Simulation summary

hexagonal GaP(101̄0) slab, slab thickness = 10.1 Å by GLLB-SC -> calculated minimum direct energy gap 2.428 eV; vs lab value: GaP (wurtzite, P63mc): band gap = 2.13 eV (nanostructure, 4 K)
α-CdSO₄(100) slab (Pmn2₁, #31), slab thickness = 9.8 Å by DFT (r2SCAN) -> surface formation energy 0.5 J/m²
RbO₃Br(112̄0) slab (R3m, #160), slab thickness = 6.1 Å by DFT (r2SCAN) -> ionization potential (IP) 6.9 eV
ordered Cd₀.₅Hg₀.₅Cl₂ (C2/m, #12), 2D slab, number of layers: 1 by DFT (LDA) -> ionization potential (IP) 7.8 eV
TiVO₄(100) slab (Cmmm, #65), slab thickness = 9.7 Å by DFT-PBEsol -> average distance from each atom to its closest neighbor 1.853 Å, height difference between the highest and lowest nuclei in the film 8.907 Å, shortest interatomic contact 1.767 Å
ordered W₀.₅Mo₀.₅S₂ (P6̄m2, #187), point defect Sc_{W}, 1 out of 4 by vdW-DF-C09 (remark: doubtful: the moment doesn't fit the electron count, so bands are partly filled on this k-mesh) -> total magnetic moment per cell 1.104 μ_B, largest on-site spin moment 0.203 μ_B
ordered Mg₀.₅Zn₀.₅O (R3̄m, #166), point defect Bi_{Zn}, 1 out of 8 by DFT (LDA) -> calculated largest energy gap near the Fermi level 1.451 eV, calculated energy gap between occupied and unoccupied states 0.000 eV; vs lab value: Mg0.5Zn0.5O (alloy, P63mc): band gap = 4.5 eV (film)
TiSiO₄(010) slab (Cmmm, #65), slab thickness = 15.6 Å by SCAN -> CBM depth below vacuum 6.6 eV
ordered Mg₀.₇₅Zn₀.₂₅O (P4/mmm, #123) by DFT-PBE -> V/N 10 Å^3/atom
B19 WIr by DFT-PBE -> unit-cell parameter a 4.476 Å, unit-cell parameter b 2.784 Å, c-axis lattice parameter 4.851 Å, ρ 20.66 g/cm3, average distance from each atom to its closest neighbor 2.735 Å, shortest interatomic contact 2.735 Å; vs lab value: a = 4.452, b = 2.76, c = 4.811 Å (diffraction, on the paper's own axes)
Ru₂Cu₃Al₅ (C2/m, #12) by DFT-PBEsol -> ΔE_f -0.5 eV/atom
MgCdZnS₃ (C222₁, #20) by DFT-PBEsol -> compression modulus 65 GPa
ordered Ga₀.₇₅Al₀.₂₅N(112̄0) slab (P3m1, #156), slab thickness = 7.9 Å by AM05 -> ionization potential (IP) 5.6 eV
CrGaO₃ (R32, #155), neutral point defect Ga_{Cr}, periodic cell with 40 atoms by DFT-PBEsol -> calculated largest energy gap near the Fermi level 1.615 eV, calculated energy gap between occupied and unoccupied states 1.615 eV
YSc₂N₃ (Pmmm, #47) by DFT-PBEsol -> unit-cell parameter a 3.254 Å, unit-cell parameter b 4.616 Å, c-axis lattice parameter 9.785 Å
GaSe, sheet by PBEsol+D3(BJ) -> CBM depth below vacuum 3.9 eV
ordered Sn₀.₁₂₅Si₀.₃₇₅Ge₀.₅ (P4̄3m, #215) by DFT-PBEsol -> calculated largest energy gap near the Fermi level 0.205 eV, calculated energy gap between occupied and unoccupied states 0.205 eV
B2Te5 (I4/m), Zn substituting for B, 6.25% Zn by DFT-PBE -> unit-cell parameter a 7.945 Å, c-axis lattice parameter 6.222 Å, average of the 4 shortest interatomic distances from the doping site 2.623 Å, volume change per atom 0.032 %
GeHf₅N₈ (Pm, #6) by SCAN -> calculated largest energy gap near the Fermi level 1.630 eV, calculated energy gap between occupied and unoccupied states 1.630 eV
Si₂CGe (P6₃mc, #186) by DFT-PBE -> DOS near E_F (about ±0.4 eV) 0.197 states/eV per atom
C15 Mg₂La (Fd3̄m, #227), point defect Cd_{Mg}, 1 out of 16 by PET-OMAD-S (machine-learned potential) -> ΔE_sub -0.6 eV
Sr₃SnTi₂O₉ (Cmmm, #65) by MACE-MPA-0+D3(BJ) (machine-learned potential) -> ΔE_f -3.1 eV/atom
Ti₃Pb, thin film exposing the (0001) face, approximately 10 Å thick, with Sn on the outermost Pb sites by DFT (r2SCAN) -> net spin moment 0.3 μ_B/atom
ordered Si₀.₈₇₅Ge₀.₁₂₅ (P4̄3m, #215) by PET-OMat-S (machine-learned potential) -> maximum zone-centre phonon frequency ω_max of the modelled cell 493.9 1/cm, mixing energy relative to Si and Ge in the Fd3̄m structure 7.962 meV per atom
Nb₄CoP (P4/mcc, #124), neutral point defect V_{P}, 24-atom simulation cell, with respect to the elemental phases by DFT-PBEsol (remark: doubtful: it includes the strain energy of another functional's geometry) -> energy of formation 3.4 eV
L12 Fe₃Ga(111) slab, slab thickness = 4.2 Å by DFT (r2SCAN) (remark: doubtful: it includes the strain energy of another functional's geometry) -> surface formation energy 1.9 J/m²
PdPt₃ (Pm3̄m, #221) by WC -> V/N 15 Å^3/atom
SrTe2O6 (Cmcm) by DFT (r2SCAN) -> ε_∞ (isotropic average) 4.108, directionally averaged long-wavelength refractive index 2.027
TiO, (11-20) film, about 8 Å thick, with Sn for the outermost Ti by DFT-PBEsol -> calculated band gap E_g 0.0 eV
Mg₂Hg (Pnma, #62) by DFT-PBE -> DOS near E_F (about ±0.4 eV) 0.326 states/eV per atom
Al4P2AsSb (Cm), (010) surface, 4.1 Å film by DFT-PBEsol -> ionization potential (IP) 5.7 eV
Bi3Se4 (R-3m), Sb substituting for Bi (site 1 of 2), 1 in 12 by PBE+D3 (remark: doubtful: it includes the strain energy of another functional's geometry) -> ΔE_sub 0.4 eV